Calculated properties

* α-calcium fluoride: PET-OMAD-S (machine-learned potential) mean lattice thermal conductivity at 300 K 8.867 W/(m K), mean lattice thermal conductivity at 300 K with a single isotope of each element 8.912 W/(m K); vs expt.: thermal conductivity 9.5 W/(m K) (fluorite, 298 K, natural)
* CaMg$_{2}$Bi$_{2}$ (P$\bar{3}$m1, trigonal), -1.5% biaxial strain parallel to (0001): PET-OMAD-S (machine-learned potential) mean lattice thermal conductivity at 300 K 3.836 W/(m K), lattice thermal conductivity across the c axis at 300 K 3.731 W/(m K), lattice thermal conductivity along the c axis at 300 K 4.045 W/(m K), mean lattice thermal conductivity at 300 K with a single isotope of each element 3.848 W/(m K); vs expt.: unstrained CaMg2Bi2 (P-3m1): thermal conductivity 2.91 W/(m K) (polycrystal, 295 K, less the electrons' part, measured total less Wiedemann-Franz electronic part); unstrained CaMg2Bi2 (P-3m1): thermal conductivity 2.9 W/(m K) (polycrystal, 302 K, less the electrons' part)
* zinc silicon nitride (R$\bar{3}$m, rhombohedral), pressurized to 6 GPa: PET-OMat-S+D3(BJ) (machine-learned potential) mean lattice thermal conductivity at 300 K 16.00 W/(m K), lattice thermal conductivity across the c axis at 300 K 19.17 W/(m K), lattice thermal conductivity along the c axis at 300 K 9.662 W/(m K), mean lattice thermal conductivity at 300 K with a single isotope of each element 16.57 W/(m K)
* BaCaS$_{2}$ (R$\bar{3}$m, rhombohedral): DFT (PBEsol) (remark: doubtful) mean lattice thermal conductivity at 300 K 4.355 W/(m K), lattice thermal conductivity across the c axis at 300 K 4.556 W/(m K), lattice thermal conductivity along the c axis at 300 K 3.952 W/(m K), mean lattice thermal conductivity at 300 K with a single isotope of each element 4.404 W/(m K)
* Mg$_{2}$SSe (P$\bar{4}$m2, tetragonal), +1.5% biaxial strain parallel to (100): PET-MAD-S 1.6 (machine-learned potential) mean lattice thermal conductivity at 300 K 20.91 W/(m K), lattice thermal conductivity across the c axis at 300 K 22.67 W/(m K), lattice thermal conductivity along the c axis at 300 K 17.39 W/(m K), mean lattice thermal conductivity at 300 K with a single isotope of each element 22.52 W/(m K)
* CdZn$_{2}$O$_{3}$ (P3m1, trigonal): PET-OMat-S+D3(BJ) (machine-learned potential) mean lattice thermal conductivity at 300 K 9.921 W/(m K), lattice thermal conductivity across the c axis at 300 K 12.36 W/(m K), lattice thermal conductivity along the c axis at 300 K 5.043 W/(m K), mean lattice thermal conductivity at 300 K with a single isotope of each element 10.45 W/(m K)
* aluminum nitride (P4$_{2}$/mnm, tetragonal), +1% biaxial strain parallel to (110): PET-MAD-S 1.6+D3(BJ) (machine-learned potential) mean lattice thermal conductivity at 300 K 199.6 W/(m K), lattice thermal conductivity across the c axis at 300 K 170.3 W/(m K), lattice thermal conductivity along the c axis at 300 K 258.1 W/(m K), mean lattice thermal conductivity at 300 K with a single isotope of each element 199.8 W/(m K); vs expt.: unstrained AlN (P63mc): thermal conductivity 170 W/(m K) (packaging material), thermal conductivity 180 W/(m K) (ceramic, sintered); unstrained AlN (wurtzite, P63mc): thermal conductivity 260 W/(m K)
* zinc-blende CdS (F-43m): DFT (r2SCAN) mean lattice thermal conductivity at 300 K 15.83 W/(m K), mean lattice thermal conductivity at 300 K with a single isotope of each element 16.72 W/(m K); vs expt.: CdS (P63mc): thermal conductivity 15.9 W/(m K) (287 K)
* CdI2-type silicon disulfide: PET-OMat-S+D3(BJ) (machine-learned potential) mean lattice thermal conductivity at 300 K 27.62 W/(m K), lattice thermal conductivity across the c axis at 300 K 40.22 W/(m K), lattice thermal conductivity along the c axis at 300 K 2.442 W/(m K), mean lattice thermal conductivity at 300 K with a single isotope of each element 28.03 W/(m K)
* Na$_{2}$HgO$_{2}$ (I4/mmm, tetragonal): PET-OMAD-S+D3(BJ) (machine-learned potential) mean lattice thermal conductivity at 300 K 7.254 W/(m K), lattice thermal conductivity across the c axis at 300 K 6.793 W/(m K), lattice thermal conductivity along the c axis at 300 K 8.177 W/(m K), mean lattice thermal conductivity at 300 K with a single isotope of each element 7.306 W/(m K)
* LiHfRhPb (F-43m): DFT (r2SCAN) mean lattice thermal conductivity at 300 K 7.271 W/(m K), mean lattice thermal conductivity at 300 K with a single isotope of each element 7.342 W/(m K)
* GaAlN$_{2}$ (P4/nmm, tetragonal): PET-OMat-S (machine-learned potential) mean lattice thermal conductivity at 300 K 12.43 W/(m K), lattice thermal conductivity across the c axis at 300 K 13.22 W/(m K), lattice thermal conductivity along the c axis at 300 K 10.84 W/(m K), mean lattice thermal conductivity at 300 K with a single isotope of each element 12.49 W/(m K)
* HfZrGe2O8 (I-4m2), +0.8% biaxial strain in the (100) plane: PET-MAD-S 1.6 (machine-learned potential) mean lattice thermal conductivity at 300 K 11.12 W/(m K), lattice thermal conductivity across the c axis at 300 K 10.39 W/(m K), lattice thermal conductivity along the c axis at 300 K 12.57 W/(m K), mean lattice thermal conductivity at 300 K with a single isotope of each element 11.23 W/(m K)
* Au$_{2}$SnS$_{2}$Se (Cmc2$_{1}$, orthorhombic): DFT (r2SCAN) (remark: doubtful: the result may have an error that comes from the set-up or the analysis) mean lattice thermal conductivity at 300 K 0.811 W/(m K), mean lattice thermal conductivity at 300 K with a single isotope of each element 0.815 W/(m K)
* InGaAsSb (P3m1): DFT (r2SCAN) (remark: doubtful: two programs disagree under PBEsol) mean lattice thermal conductivity at 300 K 9.803 W/(m K), lattice thermal conductivity across the c axis at 300 K 10.26 W/(m K), lattice thermal conductivity along the c axis at 300 K 8.898 W/(m K), mean lattice thermal conductivity at 300 K with a single isotope of each element 9.868 W/(m K)
* Ga$_{4}$AlN$_{5}$ (I$\bar{4}$m2, tetragonal), pressurized to 2 GPa: DFT (r2SCAN) mean lattice thermal conductivity at 300 K 124.3 W/(m K), lattice thermal conductivity across the c axis at 300 K 143.8 W/(m K), mean lattice thermal conductivity at 300 K with a single isotope of each element 141.3 W/(m K)
* β-silicon nitride: PET-MAD-S 1.6 (machine-learned potential) mean lattice thermal conductivity at 300 K 164.8 W/(m K), lattice thermal conductivity across the c axis at 300 K 109.2 W/(m K), lattice thermal conductivity along the c axis at 300 K 276.2 W/(m K), mean lattice thermal conductivity at 300 K with a single isotope of each element 172.7 W/(m K); vs expt.: thermal conductivity 0.3 W/(cm K) (β, ceramic, 298 K, hot-pressed), thermal conductivity 69 W/(m K) (in the basal plane, 300 K), thermal conductivity 180 W/(m K) (β, single crystal, along c, single grain within a sintered ceramic, thermoreflectance microscopy)
* ZnCd$_{3}$Se$_{4}$ (P$\bar{4}$3m, cubic): DFT (PBEsol) mean lattice thermal conductivity at 300 K 5.871 W/(m K), mean lattice thermal conductivity at 300 K with a single isotope of each element 6.008 W/(m K)
* MgCN2 (Pnma): PET-OMat-S (machine-learned potential) mean lattice thermal conductivity at 300 K 9.165 W/(m K), mean lattice thermal conductivity at 300 K with a single isotope of each element 9.380 W/(m K)
* MgHg$_{4}$Se$_{3}$Te$_{2}$ (R3m, rhombohedral): DFT (PBEsol) (remark: doubtful: two programs disagree under PBEsol; metallic, and in good metals electrons carry most of the heat; the lattice part leaves out scattering by electrons, so may be too high) mean lattice thermal conductivity at 300 K 0.993 W/(m K), lattice thermal conductivity across the c axis at 300 K 1.189 W/(m K), mean lattice thermal conductivity at 300 K with a single isotope of each element 1.000 W/(m K)
* YTaN2O (Pmc21): DFT (r2SCAN) (remark: doubtful) mean lattice thermal conductivity at 300 K 3.222 W/(m K), mean lattice thermal conductivity at 300 K with a single isotope of each element 3.223 W/(m K)
* Cd5S2Se3 (R3m): PET-OMat-S+D3(BJ) (machine-learned potential) mean lattice thermal conductivity at 300 K 4.912 W/(m K), lattice thermal conductivity across the c axis at 300 K 4.955 W/(m K), mean lattice thermal conductivity at 300 K with a single isotope of each element 5.023 W/(m K)
* rhombohedral aluminium carbide: PET-OMat-S (machine-learned potential) mean lattice thermal conductivity at 300 K 23.38 W/(m K), lattice thermal conductivity across the c axis at 300 K 24.28 W/(m K), lattice thermal conductivity along the c axis at 300 K 21.56 W/(m K), mean lattice thermal conductivity at 300 K with a single isotope of each element 23.43 W/(m K)
* LiTaIrAl (F$\bar{4}$3m, cubic): DFT (r2SCAN) mean lattice thermal conductivity at 300 K 38.28 W/(m K), mean lattice thermal conductivity at 300 K with a single isotope of each element 38.60 W/(m K)